We ran PET-MAD-S 1.6 (machine-learned potential) on orthorhombic ordered Sn0.5Ge0.5O2 in Cmmm (+3% uniaxial strain parallel to [100]) and found that its volume is 11 Å³ per atom.
When Cd2AsBr in R-3m is calculated with MACE-MPA-0 (machine-learned potential), the formation energy is -0.4 eV per atom.
We ran DFT (r2SCAN) on tetragonal BaRu2Bi2 intermetallic in I4/mmm (remark: doubtful: it includes the strain energy of another functional's geometry) and found that its formation energy is -0.2 eV per atom.
We ran DFT (PBE) on a sheet of WMoTe2S2 (+1.2% biaxial strain in its plane) and found that its work function is 4.9 eV.
When tetragonal BaZr3O6 (barium zirconium oxide) in P4/mmm is calculated with DFT (PBEsol), the volume is 14 Å³ per atom.
When Sn3STe2 in I4/mmm is calculated with MACE-MPA-0 (machine-learned potential), the bulk modulus is 41 GPa.
We ran SevenNet-l3i5 (machine-learned potential) on orthorhombic HfZr2AlN4 (hafnium zirconium aluminum nitride) in Pmm2 and found that its formation energy is -1.5 eV per atom.
We ran DFT (LDA) on Ga3AlO6 in Cm (-1.5% biaxial strain in the (010) plane) and found that its electron effective mass is 0.28 electron masses.
When Ta5W5N12 in P321 is calculated with DFT (PBEsol), the volume is 11 Å³ per atom.
When antiferrodistortive SrTiO3 ((001) in-plane biaxial strain of -3%) is calculated with DFT (PBE), the energy relative to the unstrained cell is 22.51 meV/atom and the mean in-plane stress, positive in tension is -9.810 GPa.
When trigonal HfSnS4 (hafnium tin sulfide) in P-3m1 (+0.8% uniaxial strain parallel to [11-20]) is calculated with optB88-vdW (remark: doubtful), the electron effective mass is 0.47 electron masses.
When cubic Li2SmNd intermetallic in Fm-3m is calculated with PET-OMat-S (machine-learned potential), the lowest optical phonon at the zone centre (negative if imaginary) is 90.56 cm⁻¹.
We ran DFT (LDA) on rhombohedral HfZrCN in R3m and found that its density of states within about 0.2 eV of the Fermi level is 0.241 states/eV per atom and its mean Fermi velocity is 8.532 10⁵ m/s.
We ran DFT (PBE) on tetragonal Pb2TiNbO6 (lead titanium niobium oxide) in P4/mmm (remark: doubtful) and found that its largest spin moment on one atom is 0.153 μB.
We ran DFT (PBEsol) on tetragonal ordered Hf0.5Zr0.5O2 in P-4m2 (+1.6% uniaxial strain parallel to [110]) (remark: without LO-TO splitting) and found that its highest zone-center phonon is 648 cm⁻¹.
We ran HSEsol on rhombohedral CuAlTi2O6 (copper aluminum titanium oxide) in R3 ((0001) in-plane biaxial strain of -1.2%) and found that its calculated smallest direct gap is 2.242 eV.
We ran DFT (PBEsol) on Cu2AlGaO4 in P312 and found that its volume is 10 Å³ per atom.
Experiment gives GaS (P63/mmc) a bulk modulus of 37 GPa. When hexagonal GaS (gallium sulfide) in P63mc is calculated with PBE+D3(BJ), the bulk modulus is 34 GPa.
When monoclinic AuCu2AsSe3S in Cm (+1.5% uniaxial strain parallel to [001]) is calculated with DFT (PBE), the longest distance from S to its first shell of neighbours is 2.508 Å and the mean transverse strain is -0.578 %.
When orthorhombic ZrFePd intermetallic in Imma is calculated with DFT (PBE), the density is 8.682 g/cm³, the mean distance to the nearest neighbour is 2.677 Å, the lattice constant a is 5.016 Å, the lattice constant b is 5.314 Å, the lattice constant c is 7.276 Å and the mean distance from the Zr site to its 16 nearest neighbours is 3.059 Å.
We ran DFT (r2SCAN) on trigonal InGa2PAs2 in P3m1 and found that its lowest optical phonon at the zone centre (negative if imaginary) is 48.44 cm⁻¹.
We ran DFT (PBE) on orthorhombic La4N2S3 in Pnnm and found that its formation energy is -1.9 eV per atom.
We ran DFT (PBE) on orthorhombic LaTaO4 (lanthanum tantalum oxide) in Pmn21 (remark: doubtful) and found that its hole mass (harmonic mean over directions) is 2.543 m_e.
When orthorhombic RuP2 (ruthenium phosphide) in Pnnm (constrained to the RuAs2 lattice) is calculated with DFT (PBE), the bulk modulus is 81 GPa.
We ran DFT (LDA) on tetragonal BaCaHf2O6 (barium calcium hafnium oxide) in P4/mmm (at 5 GPa) and found that its calculated smallest direct gap is 3.766 eV.
We ran DFT (PBE) on rhombohedral GeSi5C5Sn in R3 ((0001) in-plane biaxial strain of -2%) and found that its calculated band gap is 1.7 eV.
When Pt3Fe (Pm-3m) is measured, the volume is 14.42 Å³/atom (diffraction). We ran DFT (PBEsol) on orthorhombic Pt3Fe intermetallic in Cmmm and found that its volume is 14 Å³ per atom.
We ran PBE+D3(BJ) on orthorhombic PbHfCSn in Pmm2 (constrained to the PbVCSn lattice) (remark: doubtful) and found that its mean Fermi velocity is 4.766 10⁵ m/s.
When tetragonal LaLuAl2O6 (lanthanum lutetium aluminum oxide) in I-42m is calculated with DFT (PBEsol), the lattice constant a is 5.242 Å, the lattice constant c is 7.516 Å, the density is 7.459 g/cm³, the mean distance to the nearest neighbour is 1.987 Å, the shortest distance from O to its first shell of neighbours is 1.879 Å and the longest distance from O to its first shell of neighbours is 1.901 Å.
When orthorhombic ordered FeGe1.5Si0.5 in Fmm2 (shear strain of +4.5% between the [001] and [010] directions) is calculated with DFT (PBEsol), the magnetic moment is 0.0 μB per atom.
When PdNiGe in Amm2 is calculated with MACE-MPA-0 (machine-learned potential), the volume is 14 Å³ per atom.
When Fe2HgN2O8 in Fddd is calculated with DFT (r2SCAN), the magnetic moment is 0.0 μB per atom.